Simulation summary

When Al1 O4 V1 (Cmmm, orthorhombic) is calculated with PW91 (remark: doubtful: the gap is so narrow that the bands may be inverted), the hole effective mass m_h* harmonically averaged over directions is 1.767 m0. When Mg1 Mo2 Nb1 (P2/m, monoclinic) is calculated with PET-MAD-S 1.6 (machine-learned potential), the volume per atom is 17 Å3/atom. When Cl2 Mg1 (P4_2/mnm, tetragonal) is calculated with WC, the volume per atom is 22 Å3/atom. As measured, Cl2 Mg1 (P-3m1) has a volume of 22.68 Å³/atom (diffraction). We ran PBE+D3(BJ) on Sb1 Sc1 Se1 Te2 (R3m, rhombohedral) (remark: without LO-TO splitting) and found that its highest Γ-point phonon frequency is 243 cm⁻¹. When Al2 Ba1 O6 Sn1 (P4/mmm, tetragonal) is calculated with DFT-PBEsol, the lattice parameter a is 3.799 Å, the length of lattice vector c is 7.388 Å, the mass per unit volume is 6.323 g/cm3, the average nearest-neighbor distance ⟨d_NN⟩ is 2.009 Å, the minimum first-shell distance around Sn is 2.497 Å and the longest Sn bond length in the first coordination shell is 2.686 Å. When Ag1 Mo3 (Pm-3m, cubic) (lattice fixed to that of Mo3Ni) is calculated with DFT-PBEsol, the average nearest-neighbor distance ⟨d_NN⟩ is 2.705 Å and the mean distance between the silver site and the 12 closest atoms is 2.705 Å. When γ-CuBr (under uniaxial strain of +2% in the [111] direction) is calculated with optB86b-vdW (remark: without LO-TO splitting), the highest Γ-point phonon frequency is 136 cm⁻¹. In experiments on unstrained CuBr (F-43m), the highest zone-centre phonon is 138 cm⁻¹ (single crystal, 80 K, Raman). When D022 MoAl3 (under uniaxial strain of +0.8% in the [110] direction) is calculated with DFT-PBEsol, the average transverse strain is -0.133 %. We ran PBE+D3(BJ) on Mo1 S1 Se1 (C2/m, monoclinic) (+2% biaxial (100) strain at constant perpendicular cell length) and found that its hole effective mass m_h* harmonically averaged over directions is 0.753 m0, its strain energy E_s is 10.76 meV per atom and its average in-plane stress (σ_xx + σ_yy)/2 (tensile > 0) is 4.668 GPa. When famatinite-type Ga3AlAs4 (under uniaxial strain of +1% in the [100] direction) is calculated with SCAN, the hole effective mass m_h* harmonically averaged over directions is 0.136 m0. When Cu1 F4 Sb1 (Cmmm, orthorhombic) (at 6 GPa) is calculated with DFT-PBEsol, the lattice parameter a is 6.745 Å, the length of lattice vector c is 3.694 Å, the mass per unit volume is 5.306 g/cm3, the average nearest-neighbor distance ⟨d_NN⟩ is 2.045 Å, the longest Cu bond length in the first coordination shell is 2.236 Å and the volume change is -7.520 %. We ran DFT-PBEsol on Pb4SSe2Te (Cm) and found that its formation enthalpy is -0.5 eV atom⁻¹.